DFT results

r2SCAN+rVV10 predicts that Hf6AlPb2 (space group P-62m) has a largest principal plasma frequency of 4.01 eV and a range of the plasma energy ħω_p over all directions (highest minus lowest) of 2.04 eV. r2SCAN gives Zn2SnGeN4 (space group Pc) a mass density of 6.34 g/cc, an energy relative to the most stable decomposition products of 5 meV per atom and a cohesive energy of 3.86 eV per atom. anisotropic Eliashberg theory in r2SCAN predicts that cubic Na2AgSn (space group No. 216) has an anisotropic Migdal–Eliashberg critical temperature Tc calculated with r²SCAN of 0.3 K. r2SCAN, from the Fermi surface predicts that orthorhombic ScCd7 (space group No. 63) has a ⟨ωp⟩ of 4.22 eV. PBEsol gives tetragonal KMg2In4 (space group No. 123) a phonon-limited electrical resistivity at 300 K in the lowest-resistivity direction of 8.72 μΩ-cm, a ratio of the resistivity along the least conductive direction to that along the most conductive of 32.52, a resistivity due to phonon scattering at 77 K, calculated with Ziman's formula of 2.78 μΩ-cm, a phonon-limited TCR at 300 K of 0.34 % per K, a Drude transport lifetime τtr at T = 300 K of 8.5 fs and a PBEsol plasma energy of 6.67 eV. the Bethe-Salpeter equation (on r2SCAN's bands) gives NASICON-type KZr2(AsO4)3 (gap: G0W0) a lowest singlet exciton binding energy from the Bethe–Salpeter equation of 1.407 eV, an energy separation from S1 to the first bright excitonic state of 272 meV, a splitting between the lowest singlet and the first non-dark singlet of 272 meV, a total oscillator strength of the lowest bright exciton of 0.18 per nm³ and a lowest bright exciton oscillator strength for optimally polarised light of 0.3 per nm³. PBEsol gives orthorhombic calcium metatantalate (CaTa2O6) (space group No. 26) a cell volume per atom of 12.8 Å³ per atom. Experimentally, CaTa2O6 (Pnma) has a volume of 12.41 Å³/atom (diffraction). r2SCAN predicts that tetragonal Li3IrPd2 (space group No. 123) has a cell volume per atom of 13.7 Å³ per atom. HSE06 gives monoclinic CsAg3Te2 (space group No. 12) a theoretical direct band gap of 1.10 eV. PBEsol gives trigonal thorium dicarbide (ThC2) (space group No. 152) a cell volume per atom of 15.0 Å³ per atom. Experiment gives ThC2 (C2/c) a volume of 14.69 Å³/atom (diffraction). r2SCAN predicts that tetragonal CaPd2As2 (space group No. 139) has a mass density of 7.07 g/cc, an energy relative to the most stable decomposition products of 10 meV per atom, a cohesive energy of 4.00 eV per atom and a density of states at the Fermi level of 0.35 per eV per atom. an optimally tuned hybrid with spin-orbit coupling predicts that rhombohedral KAcS2 (space group No. 166) has a theoretical bandgap of 4.60 eV. HSE06 predicts that triclinic MgBe2F6 (space group No. 1) has a theoretical direct band gap of 9.82 eV. vdW-DF3-opt2 predicts that monoclinic AgBr2 (space group No. 12) has a net spin moment of 0.00 μ_B/atom. G0W0@r2SCAN predicts that trigonal HgAsO3 (space group No. 162) (start: r²SCAN) has a minimum direct G0W0 band gap (r2SCAN starting point) of 3.86 eV and a G₀W₀/r²SCAN gap difference Eg(direct) − Eg(fundamental) of 0.50 eV. r2SCAN predicts that rhombohedral Tl3SbS3 (space group No. 160) has a formation energy of -0.44 eV per atom. r2SCAN predicts that monoclinic Li2MgZrS4 (space group No. 12) has a mass density of 3.01 g/cc, an energy relative to the most stable decomposition products of 24 meV per atom and a cohesive energy of 4.49 eV per atom. r2SCAN+rVV10 predicts that Mg(SCN)2 (space group C2/m) has a mass density of 1.91 g/cc, an energy relative to the most stable decomposition products of 197 meV per atom and a cohesive energy of 5.02 eV per atom. HSE06 (with r2SCAN's spin-orbit coupling added) gives orthorhombic CsLuSn2O6 (space group No. 63) (gap: HSE06, wavelength: 589, thickness: 500) a theoretical band gap with SOC of 4.27 eV and a theoretical direct–fundamental bandgap difference ΔEg with spin-orbit coupling (SOC) of 0.16 eV. PBEsol gives hexagonal La3CuIn5 (space group No. 189) a cell volume per atom of 25.9 Å³ per atom. r2SCAN+rVV10 predicts that rhombohedral Zr2N2ICl (space group No. 166) (remark: or more) has an electron effective mass in the heaviest direction of 50 m₀ and a hole effective mass in the heaviest direction of 50 m₀. r2SCAN+D4 predicts that hexagonal NSF3 (space group No. 186) has a net spin moment of 0.00 μ_B/atom. r2SCAN+rVV10 predicts that hexagonal Ca3TlN (space group No. 194) has a mass density of 4.46 g/cc, an energy relative to the most stable decomposition products of 53 meV per atom, a cohesive energy of 3.52 eV per atom and a density of states at the Fermi level of 0.40 per eV per atom. r2SCAN+rVV10 predicts that cubic BaSb3 (space group No. 221) has a planar-surface αs of 22 %, a localised surface plasmon Q factor (−ε1/ε2) for 633 nm light of 1.61, a reflectance at 633 nm of 80 %, a light transmittance τv of a layer of thickness 10 nm under daylight illumination of 32 %, a reflectance difference between polarizations at 633 nm of 0 points and a second-largest principal plasma energy ħω_p as a fraction of the largest of 1. G0W0@r2SCAN gives tetragonal Ba3Sc2O5Cl2 (space group No. 139) a minimum direct G0W0 band gap (r2SCAN starting point) of 6.12 eV and a G₀W₀/r²SCAN gap difference Eg(direct) − Eg(fundamental) of 0.30 eV. r2SCAN predicts that ThMn2Ge2 (space group I4/mmm) has an rms group velocity of electrons at the Fermi energy of 3.81 10⁵ m/s and a majority-minus-minority spin difference in the squared Drude plasma frequency Δ(ω_p²) of 0.0 eV². HSE06 gives willemite-II silicon nitride (space group No. 220) a theoretical direct band gap of 5.71 eV. In experiments on Si3N4 (Fd-3m), the band gap is 4.85 eV (powder, soft X-ray emission and absorption). r2SCAN gives ScCuGe (space group P-62m) a spin polarization of the current (negative for minority spin) of 0.0 %, a smallest principal plasma frequency of 1.47 eV, a largest principal plasma frequency of 2.42 eV, a resistivity–mean free path product of 56.0 10⁻¹⁶ Ω m², a product of bulk resistivity and mean free path along the most favourable axis of 34.5 10⁻¹⁶ Ω m² and a resistivity × electron MFP, worst axis of 81.2 10⁻¹⁶ Ω m². r2SCAN predicts that tetragonal germanium arsenide (GeAs) (space group No. 107) has a theoretical bandgap of 0.00 eV. In the lab, GeAs (monoclinic layered, C2/m) shows a band gap of 0.8 eV (single crystal, 77 K, scanning tunnelling spectroscopy). r2SCAN+rVV10 with independent particles and r2SCAN+rVV10's gap, where absorption reaches 1 per μm predicts that trigonal Sn2Sb2Se5 (space group No. 164) (remark: by direct transitions alone, 0.25 eV above the indirect gap) has an E(α = 1 μm⁻¹) of 0.51 eV. HSE06+D3 predicts that claudetite I (arsenic(III) oxide) has a high-frequency dielectric constant ε∞ of 3.63, a frequency of the lowest-lying optic mode at the zone centre of 30 cm⁻¹, a highest optical phonon frequency for q → 0 including the nonanalytic term of 896 cm⁻¹ and an in-plane optical anisotropy Δn of 0.112. HSE06 gives trigonal GaSnSbO6 (space group No. 149) a formation energy of -1.60 eV per atom.